1. SnSi3O8 (Cmmm): PBEsol cell volume per atom 8.9 A^3/atom
2. TaVSe5 (I4mm), at 1.5 GPa: PET-OMAD-S (machine-learned potential) cell volume per atom 34.6 A^3/atom
3. Al8Se5S3 (Pm), (001)-plane biaxial strain: +0.8%: GLLB-SC calculated E_gap 2.15 eV
4. NbMnFe4 (P63mc): SevenNet-0 (machine-learned potential) stiffness matrix element C44 50.37 GPa, Voigt-Reuss-Hill Poisson ratio ν_VRH 0.330, longitudinal acoustic velocity (polycrystalline average) 5.117 km s⁻¹, aggregate shear-wave velocity VS 2.579 km s⁻¹, ΘD (elastic) 371.6 K
5. B4 zinc monoxide, at p = 5 GPa: LDA cell volume per atom 11.2 A^3/atom [experiment: ZnO (P63mc) at ambient pressure: volume 11.90 Å³/atom (298 K, diffraction)]
6. PbBi (P4/mmm): WC N(E) within ~0.2 eV of EF 0.534 states/eV per atom, average band velocity magnitude at EF 10.98 10⁵ m/s
7. SiGe5N8 (Pm), +0.75% [001] uniaxial strain: r2SCAN+D3(BJ)-ATM elastic strain energy 0.506 meV atom⁻¹, axial stress under uniaxial loading (tensile positive) 1.820 GPa
8. RuFe (Pm-3m): PET-OMat-S (machine-learned potential) K0 183 GPa